formula & space group & system & functional & remark & result & measured \\
\hline
WRuO$_5$ & #38 & +0.75% isotropic strain within the (100) plane & PET-OMat-S (machine-learned potential) & - & E$_{strain}$ 2.227 meV atom⁻¹; mean biaxial stress (tension positive) 3.347 GPa & - \\
La$_2$SrP$_2$Cl$_2$ & #9 & +1% isotropic strain within the (001) plane & HSE06@PBE & - & computed E$_g$ 1.9 eV & - \\
MnZn3SeTe3 & Amm2 & at 4 GPa & PET-OMat-S (machine-learned potential) & - & mean atomic volume 26 Å³/atom & - \\
ferroelectric orthorhombic ZrO$_2$ & - & +1.6% strain applied along the [001] axis & MACE-MPA-0 (machine-learned potential) & - & E$_{strain}$ 2.984 meV atom⁻¹; σ (uniaxial, tension positive) 5.052 GPa & - \\
GaLiO$_2$ & #123 & +1.6% strain applied along the [001] axis & PBE+D3 & doubtful & computed E$_g$ 0.6 eV & unstrained GaLiO2 (orthorhombic, Pna21): band gap = 5.6 eV \\
GaNiPtRe & #216 & - & DFT-PBE & not the ground state & formation energy from the elements 0.2 eV/atom & - \\
Ti$_2$NiCo$_3$ & #38 & - & TPSS & doubtful: it includes the strain energy of another functional's geometry & formation energy from the elements -0.3 eV/atom & - \\
ZrHfSr$_2$O$_6$ & #127 & +2.4% isotropic strain within the (001) plane & PET-OMAD-S (machine-learned potential) & - & E$_{strain}$ 13.52 meV atom⁻¹; mean biaxial stress (tension positive) 6.431 GPa & - \\
Ti$_2$Pb$_3$SiO$_9$ & #123 & under 5 GPa pressure & DFT-PBEsol & - & m$_e$* 0.61 m_e & - \\
MoWN$_2$ & #156 & P3m1-type order, 12% pairs of dissimilar atoms & rev-vdW-DF2 & - & DOS within ~0.4 eV of E$_F$ 0.381 states/eV per atom & - \\
TlCu$_2$Te$_2$ & #139 & -0.5% isotropic strain within the (001) plane & DFT-PBE & - & a 4.011 Å; unit cell dimension c 15.76 Å; theoretical density 7.684 g cm⁻³; average nearest-neighbour interatomic distance 2.832 Å; smallest first-neighbour distance of tellurium 2.639 Å; distance from Te to its farthest first-shell neighbor 2.639 Å & unstrained TlCu2Te2 (I4/mmm): c = 15.21 Å (single crystal, single-crystal X-ray diffraction) \\
MoZrTi$_2$C$_4$ & #12 & -1.5% isotropic strain within the (001) plane & DFT-PBEsol & - & DOS within ~0.2 eV of E$_F$ 0.342 states/eV per atom & - \\
SrZrCu4Si4 & P4mm & - & SevenNet-l3i5 (machine-learned potential) & - & formation energy from the elements -0.4 eV/atom & - \\
NbTaLi$_2$O$_6$ & #12 & - & DFT (LDA) & - & m$_h$* (harmonic average over directions) 1.596 m_e & - \\
Al$_2$GaLuO$_6$ & #146 & - & DFT-PBEsol & - & mean atomic volume 10 Å³/atom & - \\
TiBaO$_3$ & #38 & -1.6% isotropic strain within the (001) plane & DFT-PBEsol & - & mean atomic volume 13 Å³/atom & unstrained TiBaO3 (Amm2): volume = 12.87 Å³/atom (diffraction) \\
antifluorite Li2S & Fm-3m & +2% biaxial strain in the (001) plane & HSE06@PBE & - & computed E$_g$ 4.2 eV & - \\
Ni$_2$CoB$_3$ & #12 & under 3 GPa pressure & DFT (LDA) & - & mean atomic volume 7 Å³/atom & - \\
CaSbCl & #69 & keeping the CaSbBr lattice & DFT-PBE & - & DOS within ~0.2 eV of E$_F$ 0.219 states/eV per atom & - \\
BiSbS3 & C2 & +3% biaxial strain in the (001) plane, other dimensions held & optB88-vdW & - & m$_h$* (harmonic average over directions) 0.724 m_e & - \\
Hf$_3$Si$_3$N$_8$ & #44 & - & DFT-PBE & - & m$_h$* (harmonic average over directions) 0.658 m_e & - \\
GeSc$_2$Te$_4$ & #119 & - & DFT-PBE & - & computed E$_g$ 0.2 eV & - \\
Co$_2$FeMn & #123 & - & DFT (LDA) & - & magnetization M 2.2 Bohr magnetons per atom & - \\
GaIn$_2$Sb$_3$ & #9 & +1% isotropic strain within the (010) plane & DFT (r2SCAN) & - & mean atomic volume 33 Å³/atom & - \\
Zr$_5$Ge$_3$ & #193 & +1% strain applied along the [0001] axis & DFT-PBEsol & - & computed E$_g$ 0.0 eV & unstrained Zr5Ge3 (P63/mcm): band gap = 0 eV (metallic, no gap) \\
Ni$_3$CuFe$_8$ & #164 & - & DFT-PBEsol & - & DOS within ~0.4 eV of E$_F$ 1.126 states/eV per atom; spin polarization around the Fermi energy -32.14 %; maximum local spin moment 2.460 Bohr magnetons & - \\
Zr$_3$HfS$_8$ & #1 & - & DFT-PBE & - & mean atomic volume 21 Å³/atom & - \\
TiO2 & Fd-3m & +2.4% biaxial strain in the (001) plane & PBE0 & - & computed lowest direct band-gap energy E$_{dir}$ 5.585 eV & unstrained TiO2 (anatase, I41/amd): smallest direct gap = 3.98 eV (experiment quoted from earlier work) \\
ZnSe & - & - & DFT-PBEsol & - & theoretical density 5.373 g cm⁻³; average nearest-neighbour interatomic distance 2.438 Å; a 5.630 Å; mean bond length between the Se site and its 4 nearest neighbours 2.438 Å & density = 5.266 g/cm³, a = 5.666 Å (zincblende (B3)) \\
Li2PtF6 & P42/mnm & +3% biaxial strain in the (001) plane & DFT-PBEsol & - & ε(0) 7 & - \\
MnNi3F8 & P2/m & -2.4% biaxial strain in the (001) plane, other dimensions held & DFT-PBEsol & - & average nearest-neighbour interatomic distance 1.969 Å; smallest first-neighbour distance of fluorine 1.954 Å; distance from F to its farthest first-shell neighbor 2.046 Å & - \\
CuAlCr4S8 & F-43m & +1% biaxial strain in the (111) plane, other dimensions held & DFT-PBE & - & magnetization M 0.9 Bohr magnetons per atom & - \\